Computed values

Within r2SCAN, Ba2Cu3O5 (Cmmm) is found to have an electron mass (along a) of 1.5 m_e and an electron mass (along b) of 11 m_e. Measurements on KZnF3 (Pm-3m) find a volume of 13.29 Å³/atom (diffraction). cubic perovskite KZnF3 was studied in r2SCAN, where its volume equals 13.2 Å³/atom.